First-principles data

Formula & Symmetry & System & measured & Theory & Remark & Result \\
\hline
MgLaNi$_2$Sb$_2$ & P-3m1 & - & - & DFT-HSE06 & - & formation energy from the elements -0.79 eV atom⁻¹ \\
Cd$_{2}$TiZn & P4/mmm, no. 123 & - & - & HSE03 & doubtful: a missing or small moment may come from starting with too little spin, or none & bulk elastic modulus 87 GPa \\
TaRuFeTl & F-43m & - & - & optB88-vdW & - & elastic constant C$_{44}$ 87.42 GPa; VRH Poisson's ratio 0.332; v$_L$ (polycrystal) 4.660 km/s; polycrystalline transverse sound velocity 2.337 km/s; Debye temperature from elastic constants 311.2 K \\
Ba4CuAgO8 & Cmmm & - & - & DFT-r2SCAN & - & density of states within about 0.4 eV of the Fermi energy 0.485 states/eV per atom \\
thallium hexafluoroantimonate (TlSbF$_6$) & R-3 & lattice parameters set to TlUF$_6$ values & - & DFT-PBEsol & - & mean distance to the closest neighbouring atom 2.046 Å; average Sb-site bond length (6 nearest neighbors) 1.912 Å \\
cadmium diarsenide (CdAs$_2$) & I4$_1$22 & (100) in-plane biaxial strain of -0.8% & unstrained CdAs2 (I4122): hole mass 0.346 m_e (in the basal plane, cyclotron resonance) & DFT-PBEsol & doubtful: the gap is so narrow that the bands may be inverted & harmonic mean of the directional hole effective masses 0.170 m₀ \\
SnGeSi$_7$C$_3$ & Cm & - & - & DFT-HSE06 & - & density of states within about 0.4 eV of the Fermi energy 0.127 states/eV per atom \\
LaZnGeI & R-3m & - & - & r2SCAN+D3(BJ) & - & theoretical smallest direct gap 1.073 eV \\
Ba$_3$SrFe$_2$Se$_9$ & P3m1 & at a pressure of 3 GPa & - & HSE12s & not the ground state & density of states within about 0.4 eV of the Fermi energy 0.329 states/eV per atom; degree of spin polarisation around E$_F$ -2.40 %; largest atomic spin magnetic moment 3.856 μB \\
CH8N4O4S & P-1 & - & - & r2SCAN+rVV10 & doubtful & conduction-band effective mass 5.40 m₀ \\
Cu2HgSnS2Se2 & Ama2 & - & - & PET-OMat-S (machine-learned potential) & - & formation energy from the elements -0.26 eV atom⁻¹ \\
alpha-tin monosulfide & Pnma & (001) in-plane biaxial strain of +1.6% & unstrained SnS (orthorhombic, Pnma): band gap 1.08 eV & TASK & - & theoretical VBM–CBM gap 1.87 eV \\
ZrTa$_2$Fe$_3$ & P4/mmm & (001) in-plane biaxial strain of +2.4% & - & LDA (VWN) & - & density of states within about 0.2 eV of the Fermi energy 0.863 states/eV per atom; degree of spin polarisation around E$_F$ 60.36 %; largest atomic spin magnetic moment 0.846 μB \\
PbGe$_2$Se$_2$Te & P3m1 & - & - & rMS-RPBEl & - & theoretical VBM–CBM gap 0.49 eV \\
Ti$_2$WGe$_2$ & P4/mbm & - & - & DFT-HSE06 & - & V/N 15.3 Å³/atom \\
Ga$_8$Se$_5$S$_3$ & P3m1 & at a pressure of 2 GPa & - & DD-r2SCANH & - & theoretical smallest direct gap 2.251 eV \\